Computed values

When NaCo2TlO4 (space group C2/m) is calculated with PBE+U, the lattice constant a is 22.34 Å, the lattice constant b is 3.148 Å, the lattice constant c is 5.455 Å and the β of the conventional cell is 104.0 °.
We ran GGA-PBEsol on TiSi3C4 (space group P3m1) (-0.8% biaxial strain in the (0001) plane) and found that its lattice constant a is 3.097 Å, its lattice constant c is 20.79 Å, its density is 3.464 g/cm³, its mean distance to the nearest neighbour is 1.902 Å, its shortest distance from Ti to its first shell of neighbours is 1.955 Å and its longest distance from Ti to its first shell of neighbours is 2.069 Å.
When SrGa2In2 (space group Imm2) is calculated with GGA-PBE (remark: doubtful), the lattice constant a is 4.592 Å.
When ordered SnS1.75Se0.25 (space group Cm) (-2% uniaxial strain along [001]) is calculated with PBE+D3(BJ), the lattice constant a is 13.34 Å, the lattice constant b is 3.708 Å, the lattice constant c is 12.52 Å, the density is 4.736 g/cm³, the mean distance to the nearest neighbour is 2.569 Å and the shortest distance from Se to its first shell of neighbours is 2.675 Å.
When B2 RuSc (space group Pm-3m) is calculated with GGA-PBEsol, the lattice constant a is 3.169 Å, the density is 7.620 g/cm³, the mean distance to the nearest neighbour is 2.744 Å, the shortest distance from Ru to its first shell of neighbours is 2.744 Å and the longest distance from Ru to its first shell of neighbours is 2.744 Å. Experiment gives RuSc (Pm-3m) a = 3.203 Å (experimental lattice constant quoted from earlier work) and a density of 7.4 g/cm³ (B2).
When PtTiSi (space group Pnma) (+2% biaxial strain in the (010) plane) is calculated with GGA-PBEsol, the lattice constant a is 6.428 Å, the lattice constant b is 3.705 Å, the lattice constant c is 7.472 Å, the density is 10.12 g/cm³, the mean distance to the nearest neighbour is 2.484 Å and the shortest distance from Si to its first shell of neighbours is 2.407 Å. When PtTiSi (Pnma) is measured, a = 6.336, b = 3.802, c = 7.337 Å (powder XRD, on the paper's own axes).
When hexagonal WO3 (space group P6/mmm) is calculated with GGA-PBE, the lattice constant a is 7.456 Å, the lattice constant c is 3.834 Å, the density is 6.257 g/cm³, the mean distance to the nearest neighbour is 1.919 Å and the shortest distance from W to another atom is 1.917 Å. Measurements on it find a = 7.298, c = 3.899 Å (powder, diffraction). Measurements on WO3 (monoclinic, P21/c) find a density of 7.2 g/cm³.
When Pb2Sn4Se3Te3 (space group P2/m) (at 4 GPa) is calculated with r²SCAN, the lattice constant a is 7.476 Å, the lattice constant b is 4.321 Å, the lattice constant c is 10.61 Å, the density is 7.311 g/cm³, the mean distance to the nearest neighbour is 3.041 Å and the mean distance from the Pb site to its 6 nearest neighbours is 3.104 Å.
When GaInHgTe4 (space group I-4) (+1.5% biaxial strain in the (001) plane) is calculated with GGA-PBE, the lattice constant a is 6.511 Å, the lattice constant c is 12.01 Å, the density is 5.842 g/cm³, the mean distance to the nearest neighbour is 2.732 Å, the shortest distance from Ga to its first shell of neighbours is 2.675 Å and the longest distance from Ga to its first shell of neighbours is 2.675 Å.
We ran GGA-PBE on Ga4Cr (space group C2/m) (+1% biaxial strain in the (001) plane) and found that its lattice constant a is 9.159 Å, its lattice constant b is 3.854 Å, its lattice constant c is 6.212 Å, its density is 6.732 g/cm³, its mean distance to the nearest neighbour is 2.716 Å and its shortest distance from Cr to its first shell of neighbours is 2.790 Å.
When Ti2Ta2Ni2B (space group I-4m2) is calculated with GGA-PBE, the lattice constant a is 8.243 Å and the lattice constant c is 11.62 Å.
We ran GGA-PBEsol on Fe3CoNi2 (space group P3m1) and found that its lattice constant a is 2.447 Å, its lattice constant c is 12.20 Å, its density is 9.025 g/cm³ and its mean distance to the nearest neighbour is 2.440 Å.
We ran DFT-LDA on Co2Ni5Al7 (space group P2/m) (-1.2% biaxial strain in the (010) plane) and found that its lattice constant a is 6.266 Å, its lattice constant b is 2.848 Å, its lattice constant c is 8.893 Å, its density is 6.347 g/cm³, its mean distance to the nearest neighbour is 2.433 Å and its shortest distance from Al to its first shell of neighbours is 2.425 Å.
When SnHfO4 (space group P2/c) (-2.4% biaxial strain in the (010) plane) is calculated with GGA-PBE, the lattice constant a is 5.546 Å, the lattice constant b is 5.843 Å, the lattice constant c is 5.880 Å, the density is 7.169 g/cm³, the mean distance to the nearest neighbour is 2.060 Å and the shortest distance from Hf to its first shell of neighbours is 2.049 Å.
When Mg3NF3 (space group Pm-3m) is calculated with GGA-PBEsol, the lattice constant a is 4.218 Å, the density is 3.185 g/cm³ and the mean distance to the nearest neighbour is 2.109 Å. Experimentally, Mg3NF3 (Pm-3m) has a = 4.216 Å (cubic, powder X-ray diffraction) and a density of 3.18 g/cm³ (cubic, X-ray density, powder X-ray diffraction).
We ran PBE+D3(BJ) on TiMgO3 (space group P4mm) and found that its lattice constant a is 3.698 Å, its lattice constant c is 4.560 Å, its density is 3.200 g/cm³ and its mean distance to the nearest neighbour is 1.879 Å. Measurements on TiMgO3 (hexagonal, R-3) find a density of 3.85 g/cm³ (298 K).